Computed values

When Hf₆Mo₃TlIn₂ (Cmmm) is calculated with HSE06, the computed band-gap energy is 0.00 eV.
We ran PBEsol on Be₂Cd₂S₃Te (R3m) and found that its computed band-gap energy is 1.06 eV.
When CuSbS₄ (C2/c) is calculated with GW (G₀W₀@r2SCAN), the computed band-gap energy is 1.77 eV.
When CaCdZn₂S₄ (Amm2) (-1.5% strain applied along the [100] axis) is calculated with HSE06, the computed band-gap energy is 2.75 eV.
We ran B3PW91 on Pb₃Zn₃Se₅Te (P3m1) and found that its computed band-gap energy is 1.64 eV.
When ScPtPdZn (I-4m2) is calculated with HSE06, the computed band-gap energy is 0.00 eV.
When Mg₃HfTi₂Ir₃Ga₃ (Imm2) is calculated with HSE06, the computed band-gap energy is 1.58 eV.
When CuGa3Sb2Te2 (P-4m2) is calculated with B1WC, the computed band-gap energy is 0.70 eV.
When Ti₃Al₂ (R-3m) is calculated with PBEsol+DMFT, the computed band-gap energy is 0.00 eV.
When MgBi₂Te₄ (R-3m) is calculated with LDA, the computed band-gap energy is 0.61 eV.
We ran LDA on La2Zr2O5Te2 (I4/mmm) (at 9 GPa) and found that its computed band-gap energy is 0.44 eV.
We ran HSE06 on La₂RhNi₂ (Immm) and found that its computed band-gap energy is 0.00 eV.
When Sr2PtSe (P4/mmm) is calculated with LDA, the computed band-gap energy is 1.11 eV.
We ran LDA on SnO (Pmn2₁) (-1% (001) biaxial strain) (remark: doubtful: it relaxed to a cell whose proportions differ from the given one's by over 8%) and found that its computed band-gap energy is 1.11 eV. As measured, unstrained SnO (P4/nmm) has a band gap of 0.7 eV (indirect, approximate).
When A15 Ta₃Ge is calculated with HSE06, the computed band-gap energy is 0.00 eV. In experiments on it, the band gap is 0 eV (A15 (Cr3Si type), a metal, no gap).
When ordered Mg₀.₇₅Hg₀.₂₅S (P-43m) (+1% (110) biaxial strain) is calculated with DD-r2SCANH+SOC, the computed band-gap energy is 3.58 eV.
We ran LDA on Cu₂ZnSiS₂Te₂ (C2) (-1.5% (001) biaxial strain) and found that its computed band-gap energy is 0.61 eV.
We ran HSE12s on PtCd₃ (P4/mmm) (in the unit cell of PtAu₃) and found that its computed band-gap energy is 0.00 eV.
When Ba₂La₄SO₇ (R3m) (+4.5% (0001) biaxial strain) is calculated with PBEsol+D3(BJ), the computed band-gap energy is 3.32 eV.
When ZnAl2GeN4 (Pm) is calculated with LC-ωPBE, the computed band-gap energy is 8.43 eV.
When β-Si₃N₄ (-1% strain applied along the [0001] axis) is calculated with SG4, the computed band-gap energy is 4.39 eV. Measurements on unstrained Si3N4 (amorphous) find a band gap of 5.0 eV (approximate value).
When Nb₃WC₂N₂ (Pmm2) is calculated with HSE12+SOC, the computed band-gap energy is 0.00 eV.
We ran PBE0-1/3 on SrS₂ (Immm) (in the unit cell of BaS₂) and found that its computed band-gap energy is 3.27 eV. Measurements on SrS2 (C2/c) find a band gap of 2.47 eV (nanostructure, diffuse reflectance).
When K2Au2SeS3 (Amm2) is calculated with HSE06, the computed band-gap energy is 1.92 eV.
We ran LDA on HfNb₂TaN₄ (P3m1) (in the unit cell of HfNb₂VN₄) and found that its computed band-gap energy is 0.00 eV.
We ran HSE06 on Mg₃Mn₃Se₄Te₂ (P3m1) (remark: not the ground state) and found that its computed band-gap energy is 1.42 eV.
We ran mTASK on BaInSiH (P3m1) and found that its computed band-gap energy is 1.27 eV.
When Ti₂Nb₃ (R-3m) is calculated with LDA, the computed band-gap energy is 0.00 eV.
When LaNi₄In (F-43m) is calculated with HSE06, the computed band-gap energy is 0.00 eV.
When Zr₈Co₂FeNi (P422) is calculated with r2SCAN, the computed band-gap energy is 0.00 eV.
When AgAlS₂ (P3m1) is calculated with HSE06, the computed band-gap energy is 2.87 eV. In the lab, AgAlS2 (I-42d) shows a band gap of 3.13 eV (single crystal, room-temperature gap).
We ran HSE06 on BaSrAuSb (F-43m) and found that its computed band-gap energy is 0.92 eV.